DFT results

Crystal  Symmetry  System  Functional  Result  measured
sodium aluminum phosphide Na₃AlP₂  No. 72  -  LAK  magnetic moment per atom 0.00 μ_B/atom  -
K₂ReBr₆ (potassium hexabromorhenate)  No. 14  -  PBE  V/N 34.5 Å3/atom  K2ReBr6 (Fm-3m): volume = 31.65 Å³/atom (diffraction)
La₂Ca₄SiTe₅  No. 164  -  HSE06  calculated minimum direct band gap 0.55 eV  -
Li3PS4  P63mc  -  r2SCAN  mass per unit volume 1.89 g/cm^3; cohesion energy 3.55 eV atom⁻¹  -
2H-molybdenum ditelluride  -  -  PBE  magnetic moment per atom 0.00 μ_B/atom  -
Na4CuO2I2  Ibam  -  r2SCAN  magnetic moment per atom 0.00 μ_B/atom  -
Bi₂Mg₆PN  No. 225  -  r²SCAN+rVV10  formation energy from the elements -0.59 eV atom⁻¹  -
magnesium manganese hydride Mg₂MnH₇  No. 77  -  r2SCAN  calculated bandgap energy 2.35 eV  -
TlPaF6  P63/mmc  -  r2SCAN  formation energy from the elements -3.52 eV atom⁻¹  -
tungsten cobalt silicide W₂Co₃Si  No. 63  -  r2SCAN  mass per unit volume 13.33 g/cm^3; decomposition energy (negative if stable) -6 meV/atom; cohesion energy 5.98 eV atom⁻¹; total density of states (TDOS) at EF 0.74 per eV per atom  -
cubic mercuric fluoride  -  -  r2SCAN  mass per unit volume 9.28 g/cm^3; cohesion energy 2.35 eV atom⁻¹  cohesive energy = 2.25 eV per atom (heats of formation)
NaTl3(SeO3)2  P-3m1  -  r²SCAN+rVV10  mass per unit volume 6.76 g/cm^3; cohesion energy 3.64 eV atom⁻¹  -
yttrium beryllium oxide Y₂Be₄O₇  No. 81  -  r2SCAN  formation energy from the elements -3.07 eV atom⁻¹  -
copper tungsten chloride Cu₂WCl₆  No. 14  -  a test of r²SCAN's magnetic order (no splitting calculated)  average altermagnetic splitting ⟨ΔE⟩ from HSE06 0.000 eV  -
KBOS  Cmc21  -  HSE06  calculated bandgap energy 4.06 eV  -
CsRb3Cu2P2  Pm  -  r2SCAN  mass per unit volume 3.97 g/cm^3; cohesion energy 2.58 eV atom⁻¹  -
potassium gold iodide KAu₂I₃  No. 12  -  r²SCAN+rVV10  calculated bandgap energy 1.59 eV  -
sodium niobium telluride NaNbTe₂  No. 194  -  r2SCAN  mass per unit volume 6.04 g/cm^3; decomposition energy (negative if stable) 6 meV/atom; cohesion energy 3.78 eV atom⁻¹  -
Ca2RhNbO6  P21/c  -  HSE06  calculated bandgap energy 2.69 eV  -
Li₃SbS₃ (lithium thioantimonite)  No. 161  -  r²SCAN+rVV10  V/N 19.5 Å3/atom  -
sodium lead vanadium oxide NaPbVO₄  No. 2  no spin  r2SCAN  formation energy from the elements -2.13 eV atom⁻¹  -
ruthenium palladium phosphide RuPdP  No. 216  -  r2SCAN  formation energy from the elements -0.52 eV atom⁻¹  -
Eu2SeF2  I4/mmm  -  r2SCAN  V/N 20.0 Å3/atom  -
barium beryllium arsenide BaBe₂As₂  No. 139  -  PBE  mass per unit volume 5.10 g/cm^3; decomposition energy (negative if stable) -121 meV/atom; cohesion energy 3.68 eV atom⁻¹  -